ZrW2O8 (P213, no. 198) | DFT (PBE) | calculated lowest direct bandgap 3.73 eV; vs lab value: band gap = 4.0 eV (powder)
zinc-blende InAs (F-43m, no. 216) | r2SCAN0 | calculated lowest direct bandgap 1.26 eV; vs lab value: band gap = 0.36 eV (zinc blende)
h-LuMnO3 (P63cm, no. 185) | r2SCAN0 | calculated lowest direct bandgap 3.81 eV; vs lab value: LuMnO3 (P63cm): smallest direct gap = 1.5 eV (film, direct Tauc plot)
HgSb4S8 (C2/c) | r2SCAN+D4 | calculated lowest direct bandgap 1.54 eV